{"compound": "SrPdIrGe2", "space_group": "I-4m2", "method": "WC", "volume [Å³ per atom]": 19.1}
{"compound": "V₂TeSe₃", "space_group": "P3̄m1, No. 164", "method": "r²SCAN+D3(BJ)", "volume [Å³ per atom]": 21.8}
{"compound": "In2GaBP4", "space_group": "Pmm2", "method": "r2SCAN", "volume [Å³ per atom]": 20.4}
{"compound": "CdSiPBi", "space_group": "I212121", "system": "+2.4% uniaxial strain along [010]", "method": "PET-OMat-S (machine-learned potential)", "volume [Å³ per atom]": 27.8}
{"compound": "Mg₂Zn₆S₅Se₃", "space_group": "P3m1, No. 156", "method": "r2SCAN", "volume [Å³ per atom]": 21.5}
{"compound": "Ca6Mg2C", "space_group": "Fm-3m", "method": "PET-OMAD-S (machine-learned potential)", "volume [Å³ per atom]": 30.9}
{"compound": "SnS₂", "space_group": "Fd3̄m, No. 227", "method": "optB88-vdW", "volume [Å³ per atom]": 23.9}
{"compound": "CsK2Cl3", "space_group": "P-3m1", "method": "PBEsol", "volume [Å³ per atom]": 33.8}
{"compound": "CaIrSn", "space_group": "P4/nmm, No. 129", "system": "at p = 1.5 GPa", "method": "r²SCAN+SOC", "volume [Å³ per atom]": 22.6}
{"compound": "SnSiGe₃O₉", "space_group": "C2, No. 5", "method": "MACE-MPA-0 (machine-learned potential)", "volume [Å³ per atom]": 12.8}
{"compound": "ScGaAl₂N₄", "space_group": "P3m1, No. 156", "system": "at p = 6 GPa", "method": "WC", "volume [Å³ per atom]": 11.4}
{"compound": "Zn₂Sn₂AsSb₃", "space_group": "C2, No. 5", "method": "PBEsol", "volume [Å³ per atom]": 29.4}
{"compound": "In5AlAs6", "space_group": "P3m1", "system": "-1.5% uniaxial strain along [1-100]", "method": "HSE06", "volume [Å³ per atom]": 27.3}
{"compound": "Rh4Ni2AlIn5", "space_group": "I4/mmm", "method": "r2SCAN", "volume [Å³ per atom]": 15.5}
{"compound": "Si", "space_group": "Cmmm, No. 65", "method": "MACE-MPA-0 (machine-learned potential)", "volume [Å³ per atom]": 15.0, "observed": "Si (Fd-3m): volume 20.02 Å³/atom (298 K, diffraction)"}
{"compound": "In3AuAs4", "space_group": "I-42m", "method": "PBEsol", "volume [Å³ per atom]": 27.1}
{"compound": "CsCuC₂", "space_group": "P4₂/mmc, No. 131", "method": "r2SCAN", "volume [Å³ per atom]": 28.0}
{"compound": "ZrTiNi", "space_group": "P4/nmm, No. 129", "method": "r2SCAN", "volume [Å³ per atom]": 16.4}
{"compound": "Ca₂AuSi", "space_group": "Fm3̄m, No. 225", "method": "r²SCAN+SOC", "volume [Å³ per atom]": 23.2}
{"compound": "Mg₂Pb₂SnS₅", "space_group": "R3m, No. 160", "system": "at p = 1 GPa", "method": "LDA", "volume [Å³ per atom]": 21.5}
{"compound": "Ba₄AuZn", "space_group": "P4/mmm, No. 123", "method": "HSE06", "volume [Å³ per atom]": 43.7}
{"compound": "Ti₇Ge", "space_group": "Pm3̄, No. 200", "method": "PET-OMat-S (machine-learned potential)", "volume [Å³ per atom]": 16.8}
{"compound": "MgZnTe2", "space_group": "I-42d", "system": "-1% biaxial strain in the (110) plane", "method": "r2SCAN", "volume [Å³ per atom]": 30.8}
{"compound": "MnCd₃O₄", "space_group": "Pmmm, No. 47", "method": "PET-OMat-S (machine-learned potential)", "volume [Å³ per atom]": 13.2}
{"compound": "BaCaSb", "space_group": "P4/nmm, No. 129", "method": "r2SCAN", "volume [Å³ per atom]": 37.3}
{"compound": "ZnCd₂STe₂", "space_group": "I4̄m2, No. 119", "method": "optB88-vdW", "volume [Å³ per atom]": 30.9}
{"compound": "Ir", "space_group": "R3̄m, No. 166", "method": "GFN1-xTB (tight binding)", "volume [Å³ per atom]": 15.4, "observed": "Ir (Fm-3m): volume 14.15 Å³/atom (diffraction)"}
{"compound": "ZrTi₂B₂", "space_group": "I4/mmm, No. 139", "method": "SevenNet-0 (machine-learned potential)", "volume [Å³ per atom]": 13.0}
{"compound": "Ru₂NiCu", "space_group": "R3̄m, No. 166", "method": "HISS", "volume [Å³ per atom]": 12.3}
{"compound": "Ga₂Se₂S", "space_group": "Cm, No. 8", "method": "vdW-DF3-opt1", "volume [Å³ per atom]": 22.1}
{"compound": "BaGe₂Te₃", "space_group": "P3̄m1, No. 164", "method": "rVV10+SOC", "volume [Å³ per atom]": 33.3}
{"compound": "BiSbV₂O₈", "space_group": "P2, No. 3", "system": "+1.5% isotropic strain within the (100) plane", "method": "r2SCAN", "volume [Å³ per atom]": 16.6}